DFT results

Experimentally, unstrained SrV10O15 (Cmce) has a volume of 10.29 Å³/atom (diffraction). DFT (PBEsol) predicts that SrV10O15 (Cmce) (+1% uniaxial strain along [010]) has an atomic volume of 9.7 Å³/atom.
DFT (LDA) predicts that Ni5Cu (#187) has an atomic volume of 10.2 Å³/atom.